Q: What does r²SCAN give for monoclinic SrSO$_{3}$ (#11)?
A: The nearest neighbours (S–O) is 1.53 Å and the nearest neighbours (Sr–O) is 2.62 Å.

Experiment gives Ga2Se3 (Cc) a bulk modulus of 51 GPa (powder, high-pressure X-ray diffraction). Experiment gives Ga2Se3 (F-43m) a Young's modulus of 60.5 GPa (Berkovich nanoindentation).
Q: What does r²SCAN+rVV10 give for Ga2Se3 (P6122)?
A: The shear modulus is 22.8 GPa, the Young's modulus is 57.0 GPa, the Poisson ratio is 0.25, the density is 5.04 g/cm³, the hydrostatic bulk modulus is 36.8 GPa and the universal anisotropy index is 0.21.

Task: estimate the r²SCAN result for tetragonal Ca$_{2}$PtZn$_{3}$Ge$_{4}$ (#115).
Answer: electrons per atom (filled shells, Ge 4p) 3.6 and band centre from the Fermi level (filled shells, Ge 4p) -3.30 eV

Task: estimate the r²SCAN result for Sc2Zr5In (Amm2).
Answer: electrons per atom (filled shells, In 5p) 2.6 and band centre from the Fermi level (filled shells, In 5p) -2.11 eV

Task: estimate the r²SCAN result for cubic Pt$_{3}$Au (#221).
Answer: mean Bader basin volume (Pt) 15.9 Å³ and mean Bader basin volume (Au) 15.4 Å³

Task: estimate the r²SCAN+rVV10 shifted to the HSE06 gap result for cubic Sr$_{2}$AuP (#225).
Answer: refractive index at long wavelengths 4.12, electronic permittivity 17.0, refractive index at 589 nm 2.77, onset of direct absorption at 1 per μm 1.33 eV, computed onset above band gap 0.43 eV and onset of direct absorption at 10 per μm 1.34 eV

Q: What does r²SCAN give for orthorhombic MgFe$_{2}$Al$_{10}$ (#63)?
A: The shear modulus is 63.1 GPa, the Young's modulus is 155 GPa, the Poisson ratio is 0.23, the density is 3.42 g/cm³, the hydrostatic bulk modulus is 95.4 GPa and the universal anisotropy index is 0.08.

Q: What does r²SCAN+U give for monoclinic ZnNiGe$_{2}$O$_{6}$ (#15)?
A: The energy above hull is 46 meV/atom and the density is 5.54 g/cm³.

Task: estimate the r²SCAN+U result for monoclinic Tl$_{3}$CuZn$_{2}$F$_{9}$ (#12).
Answer: largest spin moment within a sphere 0.81 μB

Q: What does r²SCAN give for tetragonal CaIrPdSn$_{2}$ (#129)?
A: The interband ε2 (0.5 eV) is 74, the interband ε2 (0.75 eV) is 58, the interband ε2 (1 eV) is 41, the interband ε2 (1.25 eV) is 26, the interband ε2 (1.5 eV) is 17 and the interband ε2 (2 eV) is 8.9.

Task: estimate the r²SCAN result for tetragonal NaSr$_{2}$CmTi$_{4}$O$_{12}$ (#111).
Answer: nearest neighbours (Ti–O) 1.93 Å, nearest neighbours (Cm–O) 2.45 Å, nearest neighbours (Na–O) 2.56 Å and nearest neighbours (Sr–O) 2.57 Å

When CsAlBr4 (Pnma) is measured, the volume is 38.05 Å³/atom (293 K, diffraction).
Task: estimate the r²SCAN+rVV10 result for orthorhombic CsAlBr$_{4}$ (#62).
Answer: volume 36.5 Å³/atom